First-principles data

## HfTaV4N6 in P3m1
r²SCAN results
unit cell dimension a: 2.994 angstrom
unit-cell parameter c: 14.63 angstrom
ρ: 9.460 g/cm^3
mean distance to the closest neighbouring atom: 2.102 angstrom
shortest bond length from V to its first coordination sphere: 2.059 angstrom
distance from vanadium to the furthest atom in its first coordination sphere: 2.103 angstrom

## Mg$_3$Zn$_4$S$_3$Se$_4$ in #44, -4.5% (001) biaxial strain
PBEsol results
unit cell dimension a: 3.808 angstrom
b: 3.808 angstrom
unit-cell parameter c: 41.74 angstrom
ρ: 4.096 g/cm^3
mean distance to the closest neighbouring atom: 2.391 angstrom
shortest bond length from Mg to its first coordination sphere: 2.423 angstrom

## TaNbTe4 in P-6m2
rev-vdW-DF2 results
unit cell dimension a: 3.662 angstrom
unit-cell parameter c: 13.88 angstrom
ρ: 8.075 g/cm^3
mean distance to the closest neighbouring atom: 2.805 angstrom
shortest bond length from Ta to its first coordination sphere: 2.804 angstrom
distance from tantalum to the furthest atom in its first coordination sphere: 2.804 angstrom

## Na$_2$La$_2$Si$_3$O$_{10}$ in #139, -2.4% (001) biaxial strain
r²SCAN results
unit cell dimension a: 3.443 angstrom
unit-cell parameter c: 29.99 angstrom
ρ: 5.307 g/cm^3
mean distance to the closest neighbouring atom: 1.877 angstrom
shortest bond length from Na to its first coordination sphere: 2.300 angstrom
distance from sodium to the furthest atom in its first coordination sphere: 2.452 angstrom

## lithiophilite (LiMnPO$_4$), -1.2% (001) biaxial strain
PBE results
unit cell dimension a: 10.41 angstrom
b: 6.078 angstrom
unit-cell parameter c: 4.811 angstrom
ρ: 3.423 g/cm^3
mean distance to the closest neighbouring atom: 1.715 angstrom
shortest bond length from P to its first coordination sphere: 1.537 angstrom
observed: LiMnPO4 (Pnma): a = 10.46, b = 6.1, c = 4.744 Å (diffraction, on the paper's own axes); unstrained LiMnPO4 (lithiophilite, Pnma): density = 3.34 g/cm³ (printed as specific gravity)

## ordered AlSe$_{0.5}$S$_{0.5}$ in #156, +1.6% (0001) biaxial strain
PBE+D3(BJ) results
unit cell dimension a: 3.695 angstrom
unit-cell parameter c: 15.84 angstrom
ρ: 2.926 g/cm^3
mean distance to the closest neighbouring atom: 2.398 angstrom
shortest bond length from Se to its first coordination sphere: 2.442 angstrom
distance from selenium to the furthest atom in its first coordination sphere: 2.443 angstrom

## Ni2SiGe in Pmc21, -0.75% uniaxial strain along [010]
PBE results
unit cell dimension a: 3.464 angstrom
b: 5.685 angstrom
unit-cell parameter c: 5.250 angstrom
ρ: 7.007 g/cm^3
mean distance to the closest neighbouring atom: 2.315 angstrom
shortest bond length from Ge to its first coordination sphere: 2.342 angstrom

## rock-salt TiN in Fm-3m
PBE results
unit cell dimension a: 4.249 angstrom
ρ: 5.356 g/cm^3
mean distance to the closest neighbouring atom: 2.125 angstrom
shortest bond length from N to its first coordination sphere: 2.125 angstrom
distance from nitrogen to the furthest atom in its first coordination sphere: 2.125 angstrom
observed: a = 4.246 Å (cubic, 298 K), density = 5.4 g/cm³ (cubic, 293 K)

## TaNbN2 in Pmm2
PBEsol results
unit cell dimension a: 2.863 angstrom
b: 2.929 angstrom
unit-cell parameter c: 5.070 angstrom
ρ: 11.79 g/cm^3
mean distance to the closest neighbouring atom: 2.208 angstrom

## Nb$_2$O$_5$ in #139
PBE results
unit cell dimension a: 5.267 angstrom
unit-cell parameter c: 9.645 angstrom
ρ: 3.299 g/cm^3
mean distance to the closest neighbouring atom: 1.917 angstrom
observed: Nb2O5 (phase not stated): density = 4.5 g/cm³

## GdNi in #63, uniaxial strain ∥ [001]: -1.2%
PBE results
unit cell dimension a: 3.783 angstrom
b: 10.46 angstrom
unit-cell parameter c: 4.170 angstrom
ρ: 8.695 g/cm^3
mean distance to the closest neighbouring atom: 2.737 angstrom
shortest bond length from Gd to its first coordination sphere: 2.901 angstrom
observed: GdNi (Cmcm): a = 3.764, b = 10.329, c = 4.242 Å (diffraction, on the paper's own axes); unstrained GdNi (CrB type, Cmcm): density = 8705 kg/m³ (polycrystal)

## hcp Ag, uniaxial strain ∥ [0001]: -1%
PBE results
unit cell dimension a: 2.946 angstrom
unit-cell parameter c: 4.735 angstrom
ρ: 10.07 g/cm^3
mean distance to the closest neighbouring atom: 2.915 angstrom
shortest bond length from Ag to its first coordination sphere: 2.915 angstrom
distance from silver to the furthest atom in its first coordination sphere: 2.946 angstrom
observed: unstrained Ag (Fm-3m): density = 10.5 g/cm³ (pure); unstrained Ag (P63/mmc): a = 2.93, c = 4.79 Å (diffraction)